Q: What does r²SCAN give for AlCeSi (I41md, no. 109) (remark: the magnetic order is undecided)?
A: The max. atomic moment is 0.94 μ_B, the μ_0M is 0.18 T, the absolute spin polarisation at the Fermi level is 34 % and the energy gain of the FM state over the most stable alternative spin configuration is 0.0 meV per magnetic atom.
In the lab, it shows an ordered moment of 1.2 μB (single crystal, for Ce, 1.4 K, single-crystal neutron diffraction).

Task: estimate the r2SCAN+U result for FeO(OH) (Cc).
Answer: max. atomic moment 3.67 μ_B, μ_0M 0.00 T and energy gain of the FM state over the most stable alternative spin configuration -287.7 meV per magnetic atom
In experiments on FeO(OH) (α (goethite), Pnma), the ordered moment is 4 μB (for Fe). In experiments on FeO(OH) (α, goethite, Pnma), the saturation magnetisation is 0.0025 T (298 K, approximate, weak ferromagnetism of antiferromagnet).

Task: estimate the r2SCAN+U result for orthorhombic YMnO3 (Pnma).
Answer: max. atomic moment 3.35 μ_B, μ_0M 0.82 T and energy gain of the FM state over the most stable alternative spin configuration 2.6 meV per magnetic atom
Experiment gives it an ordered moment of 3.1 μB (orthorhombic, for Mn, helical magnetic structure, neutron diffraction). Experiment gives YMnO3 (hexagonal, P63cm) a saturation moment per atom of 0.04 μB (in a saturating field, average per Mn over oxygen-deficient strained film on Al2O3 with coexisting ferromagnetic and antiferromagnetic regions, SQUID magnetometry).

Task: estimate the r2SCAN+rVV10 result for AgCl5Fe (P-1, no. 2).
Answer: max. atomic moment 3.71 μ_B, μ_0M 0.00 T and energy gain of the FM state over the most stable alternative spin configuration -13 meV per magnetic atom

Task: estimate the r²SCAN result for TiMnPd2 (P4/mmm).
Answer: max. atomic moment 3.76 μ_B, μ_0M 0.55 T, absolute spin polarisation at the Fermi level 91 % and energy gain of the FM state over the most stable alternative spin configuration 140 meV per magnetic atom

Q: What does r²SCAN give for Mn4N8Sc3 (R-3m, no. 166)?
A: The max. atomic moment is 2.53 μ_B, the μ_0M is 0.86 T, the absolute spin polarisation at the Fermi level is 100 % and the energy gain of the FM state over the most stable alternative spin configuration is 18 meV per magnetic atom.

Task: estimate the r2SCAN+U result for AgMn3O6 (P2/m, no. 10).
Answer: max. atomic moment 3.29 μ_B, μ_0M 0.09 T and energy gain of the FM state over the most stable alternative spin configuration -15 meV per magnetic atom

Task: estimate the r²SCAN result for Na4Ni3O8Te (R-3m, no. 166) (remark: the magnetic order is undecided).
Answer: max. atomic moment 1.63 μ_B, μ_0M 0.00 T and energy gain of the FM state over the most stable alternative spin configuration -0.4 meV per magnetic atom

Task: estimate the PBE result for D03 Fe3Ni.
Answer: max. atomic moment 2.74 μ_B, μ_0M 2.16 T, absolute spin polarisation at the Fermi level 70 % and energy gain of the FM state over the most stable alternative spin configuration 106 meV per magnetic atom

Task: estimate the r²SCAN result for CsMnAs (P4/nmm).
Answer: max. atomic moment 4.11 μ_B, μ_0M 0.00 T and energy gain of the FM state over the most stable alternative spin configuration -322 meV per magnetic atom
As measured, it has an ordered moment of 4.07 μB (powder, for Mn, 10 K, neutron diffraction).

Q: What does r²SCAN give for TiFe3N (P4/mmm)?
A: The max. atomic moment is 2.80 μ_B, the μ_0M is 1.59 T, the absolute spin polarisation at the Fermi level is 34 % and the energy gain of the FM state over the most stable alternative spin configuration is 78 meV per magnetic atom.

Task: estimate the r2SCANh result for orthorhombic FeLuO3 (Pnma, no. 62).
Answer: max. atomic moment 3.93 μ_B, μ_0M 0.00 T and energy gain of the FM state over the most stable alternative spin configuration -210 meV per magnetic atom
Experimentally, it has a saturation magnetisation of 0.0119 T (orthoferrite, weak net moment). Experimentally, FeLuO3 (P63cm) has an ordered moment of 2.84 μB (for Fe, at 6 K, by neutron diffraction, on a bulk sol-gel sample).

Q: What does r2SCAN+U give for CoCsO2 (I-42d, no. 122)?
A: The max. atomic moment is 2.72 μ_B, the μ_0M is 0.00 T and the energy gain of the FM state over the most stable alternative spin configuration is -308 meV per magnetic atom.
In the lab, CoCsO2 (Cmce) shows an ordered moment of 2.628 μB (for Co, 300 K, neutron powder diffraction).

Q: What does PBE give for Co4Fe6ZnZr (P-4m2, no. 115)?
A: The max. atomic moment is 2.70 μ_B, the μ_0M is 1.47 T, the absolute spin polarisation at the Fermi level is 7 % and the energy gain of the FM state over the most stable alternative spin configuration is 118 meV per magnetic atom.

Task: estimate the r2SCAN+U result for Li3O10Si2V2 (Cm, no. 8) (remark: the magnetic order is undecided).
Answer: max. atomic moment 0.71 μ_B, μ_0M 0.00 T and energy gain of the FM state over the most stable alternative spin configuration -1 meV per magnetic atom

Q: What does r2SCAN+U give for F6VZr (Imma, no. 74) (remark: the magnetic order is undecided)?
A: The max. atomic moment is 2.20 μ_B, the μ_0M is 0.00 T and the energy gain of the FM state over the most stable alternative spin configuration is -0.7 meV per magnetic atom.